How well do first-principles methods describe EuNi5As3 (Cmcm)?

Net moment. Measurements give 0.82 μB (saturation moment per atom, orthorhombic LaCo5P3-type, in a saturating field, isothermal magnetisation) and 0.81 μB (saturation moment per atom, orthorhombic LaCo5P3-type, in a saturating field, isothermal magnetisation). Calculations give 0 μB/atom with r2SCAN and 0.782 μB/atom with PBE+U.